DFT results

According to DFT-r2SCAN, ScCu2InO4 (space group C2/m) has an a-axis length of 11.66 angstrom, a b-axis length of 3.267 angstrom, a c of 5.677 angstrom, a ρ_calc of 5.464 g/cm³, an average distance from each atom to its closest neighbor of 1.911 angstrom and a β (conventional cell) of 99.54 deg.
At the PET-MAD-S 1.6 (machine-learned potential) level, GaIn2Sb3 (space group Imm2) (+0.8% uniaxial strain along [010]) shows a volume of 33.0 Å³/atom.
According to PET-OMat-S (machine-learned potential), AuCdSn2 (space group P-3m1) has a Hill-averaged shear modulus GH of 9.98 GPa, an isotropic Young's modulus in the Voigt–Reuss–Hill (VRH) scheme of 27.73 GPa, a C11 of 57.92 GPa, a C12 of 37.43 GPa, a C13 of 27.55 GPa and a C33 of 73.78 GPa.
At the DFT-r2SCAN level, Fe2GeO4 (space group Fd-3m) shows a volume of 10.5 Å³/atom. When Fe2GeO4 (Fd-3m) is measured, the volume is 10.63 Å³/atom (diffraction).
At the DFT-PBEsol level, Fe3NV (space group P4/mmm) (remark: doubtful) shows a heat of formation of -0.29 eV/atom.
At the HSE03 level, ordered InSe0.125S0.125Te0.75 (space group Cmm2) shows a theoretical Eg of 0.24 eV.
According to DFT-PBE, CoFe2Pt (space group Amm2) (-1.5% uniaxial strain along [001]) has an a-axis length of 7.309 angstrom, a b-axis length of 3.785 angstrom, a c of 11.03 angstrom, a ρ_calc of 11.94 g/cm³, an average distance from each atom to its closest neighbor of 2.533 angstrom and a smallest first-neighbour distance of cobalt of 2.487 angstrom.
At the DFT-PBEsol level, GeH2Mg2O5 (space group Imm2) shows a theoretical direct gap Eg,dir of 3.861 eV.